Simulation summary

[GFN1-xTB (tight binding)] rhombohedral graphite (C), biaxially strained by -1.2% in the (0001) plane: E_strain = 11.97 meV/atom, half-trace of the in-plane stress tensor (compression negative) = -19.23 GPa
[DFT-PBEsol] ScV₃B₈ (P6/mmm): volume per atom = 8.1 Å3/atom
[DFT-PBEsol] Ta₅NbCd₃Ag (Amm2): ΔHf = 0.14 eV atom⁻¹
[hybrid DFT (HSE06)] Mg₄ZnS₂SeTe₂ (Cm) (remark: doubtful: it includes the strain energy of another functional's geometry): ΔH_mix relative to Zn₅S₂SeTe₂ (Cm) and Mg₅S₂SeTe₂ (Cm) = 22.33 meV/atom
[r²SCAN+D3(BJ)-ATM+SOC] CsLaSeTe (R3m): electron effective mass m* = 0.56 m_0
[rSCAN] BaMgIn3 (I-4m2): density of states within about 0.2 eV of the Fermi energy = 0.310 states/eV per atom
[PBEsol+DMFT] Cd₅Mn₃Se₄Te₄ (R3m) (remark: not the ground state): highest long-lived on-site d-electron moment in the paramagnetic (PM) phase = 4.530 Bohr magnetons, max. instantaneous d moment = 4.570 Bohr magnetons
[DFT (r2SCAN)] Sr2RuCdO6 (C2/m): volume per atom = 13.4 Å3/atom
[DFT-PBEsol] SrGa2S4 (I422): θD from the mean sound velocity = 297.1 K
[DFT-PBEsol] scheelite SrWO₄, +0.75% strain applied along the [110] axis: static dielectric constant κ = 9.5 [measured: unstrained SrWO4 (I41/a): static permittivity = 8.6 (powder, microwave permittivity measurement)]
[DFT (r2SCAN)] Hf3PbO8 (Immm), -1% biaxial strain in the (001) plane (remark: without LO-TO splitting): top zone-centre optical mode = 789 cm^-1
[HISS] stannite Cu₂CdSnSe₄ (I4̄2m): calculated minimum direct energy gap = 1.197 eV [measured: band gap = 0.89 eV]